Calculated properties

InGaAsSb (I212121) by WC -> mean atomic volume 28.3 Å³/atom
Zr5C (R-3m) by PET-OMAD-S (machine-learned potential) -> mean atomic volume 19.7 Å³/atom
La6N4SO (C2/m) by DFT-HSE06 -> mean atomic volume 19.3 Å³/atom
ordered In0.4Al0.6P (R3m) by GFN1-xTB (tight binding) -> mean atomic volume 23.4 Å³/atom
CaNbOsGa (F-43m) by PET-MAD-S 1.6+D3(BJ) (machine-learned potential) -> mean atomic volume 16.5 Å³/atom
Zn4Hg2Se4TeS (Cm) by DFT-PBEsol -> mean atomic volume 24.7 Å³/atom
GaSnSe3 (P-31m) by r2SCAN+D3(BJ) -> mean atomic volume 25.9 Å³/atom
Ba3SSe2 (Immm) by DFT (LDA) -> mean atomic volume 33.0 Å³/atom
Hf3ZrC2N2 (Pmm2) by DFT-r2SCAN -> mean atomic volume 12.2 Å³/atom
BaAsPN4 (Cc) by PET-MAD-S 1.6 (machine-learned potential) -> mean atomic volume 14.4 Å³/atom
Ba2ScFeO6 (Fm-3m) by LC-ωPBE (remark: not the ground state) -> mean atomic volume 12.5 Å³/atom
BaCu3 (R-3m) by DFT-HSE06 -> mean atomic volume 22.3 Å³/atom
Al5InAs6 (P-31m) by BEEF-vdW -> mean atomic volume 19.7 Å³/atom
BaAgIBr2 (C2/m) by DFT-r2SCAN -> mean atomic volume 36.9 Å³/atom
WNi3 (Pm-3n) by PET-OMAD-S (machine-learned potential) -> mean atomic volume 11.7 Å³/atom
Al3VO4Cl4 (Fmm2) by r2SCAN+D3(BJ) -> mean atomic volume 15.1 Å³/atom
BaCdOSe (P63mc), biaxially strained by -0.75% in the (0001) plane by rMS-RPBEl -> mean atomic volume 26.2 Å³/atom
normal spinel magnesium orthostannate (Fd-3m) by PET-OMAD-S+D3(BJ) (machine-learned potential) -> mean atomic volume 11.1 Å³/atom
Tl2Ga2Se3Te (R3m), biaxially strained by +1.6% in the (0001) plane by r2SCAN+D3(BJ) -> mean atomic volume 29.6 Å³/atom
Ti3WPd2 (Cmmm), under 3 GPa by SG4 -> mean atomic volume 15.0 Å³/atom
CaCu2SiS4 (I-42m) by PET-MAD-S 1.6 (machine-learned potential) -> mean atomic volume 19.4 Å³/atom
cubic perovskite cesium cadmium trichloride by SevenNet-0 (machine-learned potential) -> mean atomic volume 30.5 Å³/atom; vs observed: volume = 28.12 Å³/atom (diffraction)
Co2IrZn (P4/mmm) by DFT-PBEsol -> mean atomic volume 12.1 Å³/atom
YZrInAl (P4mm) by DFT-HSE06 -> mean atomic volume 22.7 Å³/atom